Simulation summary

Within DFT-PBEsol, MoCrN2 (No. 156) (-1.5% biaxial strain in the (0001) plane) is found to have a cell volume per atom of 8.7 Å³/atom.
Within DFT-PBE, SnCu2Ni (No. 59) is found to have a cell volume per atom of 14.0 Å³/atom. Experiment gives SnCu2Ni (Fm-3m) a volume of 13.26 Å³/atom (diffraction).
Within PET-OMAD-S (machine-learned potential), Pt3In2 (P63/mmc) (-0.75% uniaxial strain along [0001]) is found to have a cell volume per atom of 18.4 Å³/atom.
Within optB88-vdW, Hf3S4Se2 (No. 164) is found to have a cell volume per atom of 23.3 Å³/atom.
CuGaInO4 (No. 160) was studied in DFT-PBEsol, where its cell volume per atom equals 11.6 Å³/atom.
Within PET-OMat-S (machine-learned potential), AuIn2Sb3 (No. 164) is found to have a cell volume per atom of 27.4 Å³/atom.
Within DFT-PBE, ilmenite-type sodium niobium oxide is found to have a cell volume per atom of 13.3 Å³/atom. Measurements on it find a volume of 12.83 Å³/atom (diffraction).
Hg3SeTe2 (No. 156) was studied in DFT (LDA) (remark: doubtful), where its cell volume per atom equals 31.5 Å³/atom.
Within revTPSS, Sc3In2N5 (I4/mmm) (-1% biaxial strain in the (001) plane) is found to have a cell volume per atom of 11.9 Å³/atom.
Within DFT-r2SCAN, V5B2Si (I4/mcm) is found to have a cell volume per atom of 11.1 Å³/atom. Measurements on it find a volume of 11.38 Å³/atom (diffraction).
Within DFT (LDA), BiAl2Ni4Sb (No. 6) (+0.5% uniaxial strain along [001]) is found to have a cell volume per atom of 14.5 Å³/atom.
AlIn5P6 (No. 8) was studied in DFT-r2SCAN, where its cell volume per atom equals 24.7 Å³/atom.
Sb4Te3Se3 (Cm) (-0.75% biaxial strain in the (001) plane) was studied in DFT (LDA), where its cell volume per atom equals 28.0 Å³/atom.
ZnPtY2 (No. 123) (+1% biaxial strain in the (001) plane) was studied in DFT-PBE, where its cell volume per atom equals 22.4 Å³/atom.
δ-niobium mononitride was studied in SCAN, where its cell volume per atom equals 10.7 Å³/atom. Experiment gives it a volume of 10.57 Å³/atom (diffraction).
Within WC, ordered In0.5Ga1.5NAs (No. 6) (-0.5% uniaxial strain along [010]) is found to have a cell volume per atom of 18.0 Å³/atom.
divanadium pentasulfide (V2S5) (No. 65) (at 1.5 GPa) was studied in DFT-PBE, where its cell volume per atom equals 21.5 Å³/atom.
Within DFT-PBEsol, Mn3FeLi2O8 (No. 160) is found to have a cell volume per atom of 9.5 Å³/atom.
Within GFN1-xTB (tight binding), germanium-II is found to have a cell volume per atom of 19.2 Å³/atom. As measured, Ge (Fd-3m) has a volume of 22.64 Å³/atom (298 K, diffraction).
Pb6SSe5 (P2/m) was studied in DFT-PBE, where its cell volume per atom equals 29.5 Å³/atom.
Ta2YLaO8 (No. 5) was studied in SevenNet-0 (machine-learned potential), where its cell volume per atom equals 13.4 Å³/atom.
Within PET-OMat-S (machine-learned potential), Ba2AuSbS4 (Pmmm) (at 1.5 GPa) (remark: doubtful: it relaxed to a cell whose proportions differ from the given one's by over 8%) is found to have a cell volume per atom of 28.6 Å³/atom.
NaLiClBr (R3m) was studied in MACE-MPA-0 (machine-learned potential), where its cell volume per atom equals 22.2 Å³/atom.
Within PET-OMat-S (machine-learned potential), Ru4MoTaTi2 (No. 123) is found to have a cell volume per atom of 15.1 Å³/atom.
Within DFT (LDA), L12 Cu3Pd is found to have a cell volume per atom of 11.8 Å³/atom. As measured, it has a volume of 12.56 Å³/atom (diffraction).
Sn2KRbO3 (No. 166) (-0.5% biaxial strain in the (0001) plane) was studied in DFT-PBE, where its cell volume per atom equals 23.7 Å³/atom.
BiSbO4 (Cmmm) was studied in DFT-PBEsol, where its cell volume per atom equals 14.3 Å³/atom. As measured, BiSbO4 (C2/c) has a volume of 12.86 Å³/atom (293 K, diffraction).
ReMo3Se8 (No. 25) was studied in rVV10, where its cell volume per atom equals 21.3 Å³/atom.
NiTeSe (No. 156) (+2% uniaxial strain along [0001]) was studied in PW91, where its cell volume per atom equals 20.9 Å³/atom.
Within MACE-MPA-0 (machine-learned potential), AlNbC2 (P-6m2) is found to have a cell volume per atom of 12.6 Å³/atom.
Within PET-OMAD-S (machine-learned potential), alpha-trisilicon tetranitride (-0.5% biaxial strain in the (11-20) plane) is found to have a cell volume per atom of 10.5 Å³/atom. In the lab, unstrained Si3N4 (P31c) shows a volume of 10.49 Å³/atom (diffraction).
BiLaCs (No. 139) was studied in DFT-PBE, where its cell volume per atom equals 47.4 Å³/atom.